Simulation summary

CuCrO4 (C2/c), neutral oxygen vacancy defect (Vac_O) (site 2 of 2), 36-atom cell by DFT-PBEsol => density of states within about 0.4 eV of the Fermi level 0.283 states/eV per atom, spin polarisation near the Fermi level 3.33 %, net spin moment of the cell 0.990 μB, largest spin moment on one atom 0.313 μB
IrCu3 (P4/nmm) by SG4 (remark: doubtful: it includes the strain energy of another functional's geometry) => formation energy 0.04 eV per atom
BaRhAl6 (P4/mmm), silicon-for-aluminum substitution (Si_Al) (next to 5 Al), 1 in 24 by DFT (r2SCAN) => density of states within about 0.4 eV of the Fermi level 0.341 states/eV per atom
NiAuSn2 (Pmmn), (010) slab, 9.0 Å film by hybrid DFT (HSE06) => density of states within about 0.2 eV of the Fermi level 0.369 states/eV per atom
Pt7Ag6 (R-3m), neutral antisite silver on the platinum sublattice (Ag_Pt) (6-fold site), 52-atom cell, Ag-rich by DFT-PBEsol (remark: doubtful) => formation energy 0.57 eV
TaMo2 (P-3m1), neutral boron in an interstitial position (B_i), 36-atom cell, Mo-rich by DFT (r2SCAN) => formation energy 1.27 eV
Cs4Pb4I9Br3 (Pm) by PET-MAD-S 1.6 (machine-learned potential) => transverse speed of sound in a polycrystal 1.094 km/s, elastic Debye temperature 102.8 K
LiVSi2O6 clinopyroxene (C2/c) by hybrid DFT (HSE06) => volume 10.5 Å³ per atom [experiment: volume 10.33 Å³/atom (diffraction)]
Al2MnWO8 (Cmmm), (100) surface, 9.3 Å film by HISS => largest spin moment on one atom 3.604 μB
Cu2Ga2STe3 (C2), mercury-for-copper substitution (Hg_Cu), 1 in 8 by DFT (r2SCAN) => lattice constant a 13.08 Å, lattice constant b 5.931 Å, lattice constant c 5.916 Å, mean distance from the doped site to its 4 nearest neighbours 2.767 Å, change in volume per atom 3.180 %
PtSSe (C2/m), sheet, 4 layers by HSE12 => electron affinity 4.51 eV
Ni5GeS2 (I4/mmm), neutral antisite germanium on the sulfur sublattice (Ge_S), 32-atom cell by r²SCAN+rVV10 => mean outward shift of the defect site's first shell of neighbours 0.010 Å, largest shift of a host atom 0.027 Å